Calculated properties

- gamma-gallium(II) selenide in R3m, under biaxial strain of +1% in the (0001) plane: PET-OMAD-S+D3(BJ) (machine-learned potential) volume 23.2 Å³ per atom [measured: unstrained GaSe (P63/mmc): volume = 24.24 Å³/atom (diffraction)]
- TaNbO5 in I4mm: MACE-MPA-0 (machine-learned potential) volume 19.4 Å³ per atom
- HfNbN2 in P4/mmm: DFT (r2SCAN) volume 11.3 Å³ per atom
- InSn in Cmme: DFT-PBE volume 28.0 Å³ per atom
- BaCu2PAs in I4mm: DFT (LDA) volume 18.6 Å³ per atom
- TiMoAlC in P-3m1: DFT-PBEsol volume 13.3 Å³ per atom
- Al2Ga4P3As3 in P1: GFN1-xTB (tight binding) volume 22.6 Å³ per atom
- ScGa2Y3N6 in Cm: PET-MAD-S 1.6 (machine-learned potential) volume 15.0 Å³ per atom
- AgPb2Sn2 in Ccc2: PET-OMAD-S (machine-learned potential) volume 26.6 Å³ per atom
- Zr3TiPt4Si4 in Pm, +1% biaxial strain in the (001) plane: DFT (r2SCAN) volume 16.2 Å³ per atom
- TiVSi4 in Amm2: PET-OMat-S (machine-learned potential) volume 13.7 Å³ per atom
- α-quartz germania in P3221: PET-MAD-S 1.6 (machine-learned potential) volume 13.7 Å³ per atom [measured: volume = 13.53 Å³/atom (diffraction)]
- rock-salt ZnO in Fm-3m, +1.5% biaxial strain in the (001) plane: DFT (LDA) volume 9.5 Å³ per atom [measured: unstrained ZnO (P63mc): volume = 11.80 Å³/atom (diffraction)]
- AsZrN2Cl in I-4m2: DFT-PBEsol volume 16.2 Å³ per atom
- Zn2SeTe in P3m1: DFT-PBE volume 26.6 Å³ per atom
- Al4Se3S in P3m1, -1% uniaxial strain along [11-20]: PBE+D3(BJ) volume 23.6 Å³ per atom
- K2PtC2 in P-3m1, -2% biaxial strain in the (0001) plane: DFT-PBEsol volume 22.5 Å³ per atom
- IrPt3Si4 in Pm, -1% uniaxial strain along [001]: DFT-PBEsol volume 14.6 Å³ per atom
- rock-salt ScN in Fm-3m: DFT-PBE volume 11.5 Å³ per atom [measured: volume = 11.39 Å³/atom (diffraction)]
- Sn3SeTe2 in P-3m1: DFT (LDA) volume 29.3 Å³ per atom
- Pt2HgTe3 in P-3m1: DFT (r2SCAN) volume 25.4 Å³ per atom
- iron palladium in Pm-3m, external pressure of 4.5 GPa: DFT (LDA) (remark: not the ground state) volume 12.8 Å³ per atom
- Hf3Ti3C4 in P3m1: DFT-PBEsol volume 13.5 Å³ per atom
- In4PAs3 in Pmm2: DFT-PBEsol volume 27.5 Å³ per atom